Simulation summary

SrCu2O2 (strontium copper oxide) (I4_1/amd) was studied in HSEsol, where its V/N equals 14.2 Å³ per atom. rhodochrosite (MnCO3) (R-3c) was studied in r²SCAN+rVV10, where its energy of cohesion equals 5.73 eV atom⁻¹. Within MS2, roaldite (Fe4N) is found to have a formation energy of 0.00 eV atom⁻¹. Measurements on it find a formation enthalpy of -10.67 kJ/mol (298 K). Within B3LYP, Bi2Fe4O9 (Pbam) (on the r2SCAN+U structure) is found to have a theoretical VBM–CBM gap of 3.48 eV. Measurements on it find an optical gap of 2.13 eV (mullite-type, powder, direct transition, calcined above 873 K, diffuse reflectance). Within RPBE, hexagonal perovskite Ba5Ta4O15 (remark: of the electrons alone, at long wavelengths) is found to have a real part of the refractive index of 2.15 and a refractive index anisotropy (Δn) of 0.124. Li2In2SiSe6 (Cc) (on the r2SCAN+rVV10 structure) was studied in DD-RSH-CAM with spin-orbit coupling, where its theoretical VBM–CBM gap equals 2.95 eV. Measurements on Li2In2SiSe6 (Cc) find an optical gap of 2.54 eV (at an unstated temperature). Within revTPSS, CuMnO2 (C2/m) (remark: in its own antiferromagnetic order) is found to have a net magnetization of 0.00 Bohr magnetons per atom. CuAl2-type FeGe2 was studied in vdW-DF3-opt2, where its V/N equals 14.1 Å³ per atom. Cs2MgGe3Se8 (P212121) was studied in revPBE+D3, where its formation energy equals -0.69 eV atom⁻¹. Within PBE0, CsErZnSe3 (Cmcm) (remark: 4f levels left out) is found to have a theoretical min. direct gap of 3.82 eV. In experiments on it, the optical gap is 2.56 eV (for the face normal to the 10.9 Å axis, at an unstated temperature, by optical absorption, on a single crystal). Within rVV10, AuI (gold iodide) (P4_2/ncm) is found to have a theoretical VBM–CBM gap of 1.29 eV. Within r²SCAN, ceria (CeO2) is found to have a clamped-ion dielectric permittivity ε(∞) of 7.02. Measurements on it find an electronic permittivity of 5.31 (single crystal, transmissivity and reflectivity). wolframite-type MnMoO4 (on the r2SCAN+U structure) was studied in HSE06 (remark: on the structure from r²SCAN+U), where its clamped-ion dielectric permittivity ε(∞) equals 5.53. Within PBE, W10O29 (tungsten oxide) (P2/m) is found to have a cell parameter a of 12.172 angstrom, a b lattice parameter of 3.807 angstrom, a cell length c of 23.892 angstrom and a beta of 94.35 degrees. As measured, it has a = 12.08, b = 3.782, c = 23.62 Å (polycrystal, powder X-ray diffraction, on the paper's own axes). Within r²SCAN, NdTe2 (neodymium telluride) (P4/nmm) is found to have a cell parameter a of 4.518 angstrom and a cell length c of 9.147 angstrom. In the lab, it shows a = 4.413, c = 9.026 Å (diffraction). delafossite CuCrO2 was studied in vdW-DF2 (remark: without LO-TO splitting), where its highest-frequency Γ mode without LO–TO splitting equals 624 cm-1. Experiment gives it a highest zone-centre phonon of 703 cm⁻¹ (3-layer polytype, powder, Raman). Within r²SCAN, BaHgS2 (barium mercury sulfide) (Pmc2_1) is found to have a V/N of 28.7 Å³ per atom. When it is measured, the volume is 27.86 Å³/atom (296 K, diffraction). zircon-type LuPO4 was studied in revPBE+D3, where its theoretical min. direct gap equals 6.10 eV. When it is measured, the band gap is 8.27 eV (approximate value). cubic BaTiO3 was studied in r²SCAN+D4, where its elastic stiffness constant C33 equals 321 GPa, its elastic stiffness constant C44 equals 134 GPa and its elastic stiffness constant C66 equals 134 GPa. In experiments on it, the C44 is 119 GPa (cubic). Heusler alloy Ru2TiGe was studied in B3LYP, where its V/N equals 14.1 Å³ per atom. Within RPBE, Ni3P (nickel phosphide) (I-4) is found to have an elastic stiffness constant C33 of 252 GPa, an elastic stiffness constant C44 of 58.0 GPa and an elastic stiffness constant C66 of 69.2 GPa. BaMnF4 (barium manganese fluoride) (Cmc2_1) was studied in vdW-DF3-opt2, where its V/N equals 15.7 Å³ per atom. Measurements on it find a volume of 15.93 Å³/atom (255 K, diffraction). Within r²SCAN+D3, hexagonal Mn5Si3 (P63/mcm) is found to have a net magnetization of 1.73 Bohr magnetons per atom. K3SmGa3B12S12I (P6_322) was studied in vdW-DF2, where its formation energy equals -0.86 eV atom⁻¹.